First-principles data

Calculations on Fe$_{2}$Co$_{4}$IrPt$_{8}$Al (P4/mmm) with r2SCAN yield a calculated band gap of 0.00 eV.

Calculations on LaCu4Al (Cmmm) with r2SCAN yield a calculated band gap of 0.00 eV.

Calculations on Cd3ZnTe4 (P-43m) with HSEsol yield a calculated band gap of 1.64 eV.

With HSEsol, we obtain for GdBi7In8S24 (Cm) a calculated band gap of 2.00 eV.

Calculations on Yb$_{4}$Al$_{2}$Sb$_{2}$Se$_{3}$ (R$\bar{3}$m) with HSE06 yield a calculated band gap of 0.69 eV.

With DD-RSH-CAM with spin-orbit coupling, we obtain for Sr$_{5}$Ca$_{3}$Nb$_{8}$Si$_{4}$O$_{28}$ (P1) a calculated band gap of 2.47 eV.

With G0W0 with spin-orbit coupling, we obtain for Mg$_{2}$TlIn$_{5}$Si$_{2}$As$_{2}$P$_{8}$ (P$\bar{4}$2$_{1}$m) a calculated band gap of 1.15 eV.

Calculations on InAl$_{2}$F$_{9}$ (P321) with r2SCAN yield a calculated band gap of 6.35 eV.

With HSE06, we obtain for Ag2HfSi3O9 (P63/m) a calculated band gap of 4.20 eV.

With HSE06, we obtain for π-GeS (P213) a calculated band gap of 1.99 eV. Experimentally, GeS (Pnma) has a band gap of 1.59 eV (single crystal, room-temperature absorption).

Calculations on RbGaH$_{3}$ (P2$_{1}$/c) with DD-r2SCANH with spin-orbit coupling yield a calculated band gap of 5.93 eV.

Calculations on TlCu$_{31}$O$_{48}$ (R3) with r2SCAN+U yield a calculated band gap of 0.86 eV.

With HSE06, we obtain for YIn5(BO3)6 (P-3) a calculated band gap of 4.84 eV.

Calculations on Pd$_{3}$AsSe$_{2}$S$_{3}$ (P2$_{1}$2$_{1}$2$_{1}$) with r2SCAN yield a calculated band gap of 0.00 eV.

With HSE06, we obtain for Li$_{3}$N (P6$_{3}$/m) a calculated band gap of 0.23 eV. When Li3N (P6/mmm) is measured, the band gap is 2.2 eV (300 K).

With r2SCAN, we obtain for CsNaCa$_{4}$SiAs$_{2}$ (P2/m) a calculated band gap of 1.09 eV.